{"compound": "AcNiPuO6", "space_group": "#149", "method": "r2SCAN+U shifted to the HSE06 gap", "calculated onset above band gap [eV]": 0.09, "onset of direct absorption at 10 per μm [eV]": 2.90, "direct absorption at 589 nm [per μm]": 0.00, "efficiency of an ideal solar cell 0.5 μm thick by direct absorption [%]": 7.6}
{"compound": "Ba3Sr2CaO6", "space_group": "#12", "method": "r2SCAN meta-GGA", "calculated least direct gap [eV]": 2.97}
{"compound": "C9H11NO3S", "space_group": "#11", "method": "r2SCAN + spin-orbit coupling", "valence spin splitting [meV]": 0.00, "valence spin splitting coefficient α [eV Å]": 0.00, "conduction spin splitting [meV]": 0.00, "conduction spin splitting coefficient α [eV Å]": 0.00}
{"compound": "Mo2N3", "space_group": "#8", "method": "r2SCAN meta-GGA", "plasma frequency [eV]": 0.83, "rms Fermi velocity [×10⁵ m/s]": 2.80, "resistivity times mean free path [×10⁻¹⁶ Ω m²]": 221, "lowest plasma frequency [eV]": 0.72, "highest plasma frequency [eV]": 0.94, "resistivity times mean free path along best axis [×10⁻¹⁶ Ω m²]": 171}
{"compound": "Ba4InO", "space_group": "#63", "method": "r2SCAN+rVV10", "electrons per atom (filled shells, O 2p)": 5.3, "band centre from the Fermi level (filled shells, O 2p) [eV]": -4.09}
{"compound": "CaSe", "space_group": "#194", "method": "r2SCAN+rVV10", "electron density of states mass [m_e]": 1.3, "effective density of conduction states at 300 K [per cm³]": 3.6e+19, "distance to the next conduction band [eV]": 1.36, "hole mass [m_e]": 0.66, "hole density of states mass [m_e]": 1.0, "effective density of valence states at 300 K [per cm³]": 2.6e+19}
{"compound": "Cs2TlCl5", "space_group": "#62", "method": "r2SCAN+rVV10", "hole mass (along b) [m_e]": 2.5, "hole mass (along a) [m_e]": 7.7, "hole mass (along c) [m_e]": 18}
{"compound": "TaPd9Sb2", "space_group": "#123", "method": "r2SCAN meta-GGA", "nearest neighbours (Pd–Pd) [Å]": 2.74, "nearest neighbours (Ta–Pd) [Å]": 2.74, "nearest neighbours (Pd–Sb) [Å]": 2.80}
{"compound": "C13H21Cl2FN2Pd", "space_group": "P-1", "method": "r2SCAN+rVV10", "electrons per atom (filled shells, N 2p)": 3.1, "band centre from the valence band top (filled shells, N 2p) [eV]": -5.46, "electrons per atom (filled shells, H 1s)": 0.7, "band centre from the valence band top (filled shells, H 1s) [eV]": -5.97, "electrons per atom (filled shells, Pd 4d)": 8.8, "band centre from the valence band top (filled shells, Pd 4d) [eV]": -1.44}
{"compound": "Cr2VO5", "space_group": "#141", "method": "r2SCAN+U", "hole mass (in the ab plane) [m_e]": 0.89, "hole mass (along c) [m_e]": 1.8}
{"compound": "Zn2GaPN4", "space_group": "#82", "method": "r2SCAN meta-GGA", "field gradient Vzz (Ga) [×10²¹ V/m²]": -2.45, "field gradient's asymmetry (Ga)": 0.00, "quadrupole coupling size (Ga) [MHz]": 10.1, "highest NQR line (Ga) [MHz]": 5.06, "field gradient Vzz (P) [×10²¹ V/m²]": -0.21, "field gradient's asymmetry (P)": 0.00}
{"compound": "LaNb8O14", "space_group": "#55", "method": "r2SCAN meta-GGA", "mean Bader basin volume (La) [Å³]": 18.9, "mean Bader basin volume (Nb) [Å³]": 11.3, "mean Bader basin volume (O) [Å³]": 12.4}
{"compound": "Rb3K3MgBr8", "space_group": "#166", "method": "r2SCAN+rVV10", "mean Bader charge (Rb) [e]": 0.84, "mean Bader charge (K) [e]": 0.84, "mean Bader charge (Mg) [e]": 1.72, "mean Bader charge (Br) [e]": -0.85}
{"compound": "SrPdZn2Sn", "space_group": "#44", "method": "r2SCAN meta-GGA", "quadrupole coupling size (Pd) [MHz]": 108, "highest NQR line (Pd) [MHz]": 31.1, "field gradient Vzz (Sn) [×10²¹ V/m²]": 8.19, "field gradient's asymmetry (Sn)": 0.35}
{"compound": "Cs2InSn2Br7", "space_group": "#139", "method": "r2SCAN+rVV10", "volume [Å³ per atom]": 39.6}
{"compound": "NiP2", "space_group": "Pnnm", "method": "r2SCAN meta-GGA", "interband ε2 (3 eV)": 26, "interband ε2 (5 eV)": 9.8}
{"compound": "Li2EuGeSeS3", "space_group": "#8", "method": "r2SCAN meta-GGA", "electrons per atom (filled shells, Eu 5d)": 1.3, "electrons per atom (filled shells, Eu 4f)": 7.0, "band centre from the valence band top (filled shells, Eu 4f) [eV]": -0.06, "electrons per atom (filled shells, Ge 4s)": 1.2, "band centre from the valence band top (filled shells, Ge 4s) [eV]": -11.43, "electrons per atom (filled shells, Ge 4p)": 2.2}
{"compound": "Bi2CuTiO6", "space_group": "#14", "method": "r2SCAN+U", "Neel temperature [K]": 9.7, "mean field temperature [K]": 22, "Curie Weiss temperature [K]": -17, "magnon bandwidth [meV]": 13, "fastest magnon speed [km/s]": 8.7, "slowest magnon speed [km/s]": 0.72}
{"compound": "Mg2ZnMnO4", "space_group": "I-42m", "method": "r2SCAN+U", "electrons per atom (filled shells, Zn 3d)": 9.9, "band centre from the valence band top (filled shells, Zn 3d) [eV]": -5.08, "electrons per atom (filled shells, Mn 3d)": 5.2, "band centre from the valence band top (filled shells, Mn 3d) [eV]": -2.12, "electrons per atom (filled shells, O 2p)": 5.4, "band centre from the valence band top (filled shells, O 2p) [eV]": -3.09}
{"compound": "C12H23PSe", "space_group": "#2", "method": "r2SCAN+rVV10", "nearest neighbours (C–H) [Å]": 1.09, "nearest neighbours (C–P) [Å]": 1.82, "nearest neighbours (P–Se) [Å]": 2.13}
{"compound": "CsPuVSe4", "space_group": "#11", "method": "r2SCAN+rVV10", "other spins edge below the valence band top [eV]": 1.16, "other spins edge above the conduction band bottom [eV]": 0.93}
{"compound": "Y12Ni6Te", "space_group": "#204", "method": "r2SCAN meta-GGA", "field gradient Vzz (Te) [×10²¹ V/m²]": 0.00}
{"compound": "Na5AmO4", "space_group": "#71", "method": "HSE06 hybrid DFT", "calculated least direct gap [eV]": 1.37}
{"compound": "AlNb(PO4)2(SO4)", "space_group": "#9", "method": "r2SCAN meta-GGA", "nearest neighbours (S–O) [Å]": 1.45, "nearest neighbours (P–O) [Å]": 1.49, "nearest neighbours (Al–O) [Å]": 1.84, "nearest neighbours (Nb–O) [Å]": 1.89}
{"compound": "KCuGaF6", "space_group": "Pnma", "expt.": "KCuGaF6 (P21/c): volume = 13.52 Å³/atom (diffraction)", "method": "r2SCAN+U", "volume [Å³ per atom]": 13.3}
{"compound": "Zr2CrSi2", "space_group": "#12", "method": "r2SCAN meta-GGA", "log moment slope with log volume": 1.42, "hydrostatic bulk modulus [GPa]": 138}
{"compound": "PtCu2Au", "space_group": "#65", "method": "r2SCAN meta-GGA", "resistivity times mean free path along worst axis [×10⁻¹⁶ Ω m²]": 11.7}
{"compound": "CuInHfTe2Se", "space_group": "#63", "method": "r2SCAN+rVV10", "hole mass (along b) [m_e]": 0.14, "hole mass (along c) [m_e]": 0.23, "hole mass (along a) [m_e]": 0.34}
{"compound": "Ba3Cr(BO3)3", "space_group": "#148", "method": "r2SCAN+U", "energy of formation [eV per atom]": -2.97}
{"compound": "Co4Ir5", "space_group": "#71", "method": "r2SCAN meta-GGA", "nearest neighbours (Co–Ir) [Å]": 2.57, "nearest neighbours (Ir–Ir) [Å]": 2.60}
{"compound": "YZnSn", "space_group": "#194", "method": "r2SCAN meta-GGA", "nearest neighbours (Zn–Sn) [Å]": 2.68, "nearest neighbours (Y–Zn) [Å]": 2.95, "nearest neighbours (Y–Sn) [Å]": 3.17}
{"compound": "KTeO2F", "space_group": "#14", "method": "HSE06 hybrid DFT", "calculated least direct gap [eV]": 5.01, "calculated band gap with spin-orbit coupling [eV]": 4.98, "calculated least direct gap with spin-orbit coupling [eV]": 4.98}